Crystal	Space group	Case	experiment	Theory	Remark	Result
SnMgO2	Cm	-	-	rev-vdW-DF2	-	calculated energy band gap 1.42 eV
aluminium antimonide	-	-	volume = 28.86 Å³/atom (diffraction)	TPSS	-	atomic volume 29.9 Å³/atom
cobalt metal	Fm-3m	-	volume = 11.17 Å³/atom (diffraction)	PBE+rVV10L	-	atomic volume 10.7 Å³/atom
TiSn2Te6	P-3m1	-	-	MACE-MPA-0 (machine-learned potential)	doubtful: it includes the strain energy of another functional's geometry	formation enthalpy -0.27 eV per atom
CaMn4O8	R-3m	biaxial ε∥ = +0.5%, (0001) plane	-	SevenNet-0 (machine-learned potential)	-	atomic volume 13.6 Å³/atom
aluminium arsenide	-	biaxial ε∥ = +0.5%, (001) plane	-	GLLB-SC	-	reciprocal of the direction-averaged inverse hole effective mass 0.275 m₀
gamma-titanium monohydride	P42/mmc	biaxial ε∥ = +3%, (001) plane	-	PBEsol	-	electronic DOS in a window of about ±0.2 eV centered on the Fermi energy 0.613 states/eV per atom; average vF 2.523 10⁵ m/s; ΔE vs. the undeformed cell 10.08 meV atom⁻¹; average of the two in-plane principal stresses (tension taken as positive) 5.127 GPa
PtSO	R3m	in the NiSO lattice	-	PBE+D3(BJ)	doubtful	mean clamped-ion dielectric constant 14.80